Computed values

SevenNet-0+D3(BJ) (machine-learned potential) run on SiO2 (space group I4_1/amd, no. 141) finished: volume = 8.6 Å³ per atom [lab value: SiO2 (P3121): volume 12.56 Å³/atom (diffraction)]
PBE+U run on YMn6NiO12 (space group C2/m, no. 12) finished: volume = 10.5 Å³ per atom
LDA run on Pd (space group Fm-3m) finished: volume = 14.2 Å³ per atom [lab value: volume 14.71 Å³/atom (diffraction)]
r²SCAN+D3(BJ) run on CuSe (space group P4/nmm, no. 129) finished: volume = 18.6 Å³ per atom [lab value: CuSe (P63/mmc): volume 19.31 Å³/atom (diffraction)]
PBE+D3(BJ) run on LuLaTe6 (space group Amm2, no. 38), +2.4% uniaxial strain along [100] finished: volume = 29.9 Å³ per atom
PET-OMat-S+D3(BJ) (machine-learned potential) run on CdCl2 (space group R-3m), +3% biaxial strain in the (0001) plane finished: volume = 25.9 Å³ per atom [lab value: unstrained CdCl2 (R-3m): volume 24.94 Å³/atom (diffraction)]
PBE+U run on Ba5Ni2V3O14 (space group P-3m1) finished: volume = 15.0 Å³ per atom
MACE-MPA-0 (machine-learned potential) run on PdCuSn8 (space group C222, no. 21) finished: volume = 24.6 Å³ per atom
PET-OMAD-S+D3(BJ) (machine-learned potential) run on InGaSe2 (space group R3m, no. 160), +3% uniaxial strain along [1-100] finished: volume = 25.3 Å³ per atom
PBE run on DyCo8NiSi2 (space group I4_1/amd, no. 141) finished: volume = 12.1 Å³ per atom
PBEsol run on infinite-layer CaFeO2 (space group P4/mmm, no. 123) finished: volume = 11.3 Å³ per atom [lab value: volume 12.69 Å³/atom (diffraction)]
LDA run on Nb2Cr2CN (space group P4mm, no. 99), -1.5% biaxial strain in the (001) plane finished: volume = 10.7 Å³ per atom
Tersoff (force field) run on wurtzite GaN finished: volume = 11.4 Å³ per atom [lab value: volume 11.52 Å³/atom (diffraction)]
GFN1-xTB (tight binding) run on rock-salt TiN (space group Fm-3m), at 3 GPa finished: volume = 9.1 Å³ per atom [lab value: TiN (Fm-3m) at ambient pressure: volume 9.49 Å³/atom (diffraction)]
LDA run on Ge4SSeTe2 (space group C2/m, no. 12), at 3 GPa finished: volume = 21.5 Å³ per atom
PET-OMAD-S (machine-learned potential) run on stephanite (Ag5SbS4), -2% biaxial strain in the (010) plane finished: volume = 19.7 Å³ per atom [lab value: unstrained Ag5SbS4 (Cmc21): volume 20.80 Å³/atom (diffraction)]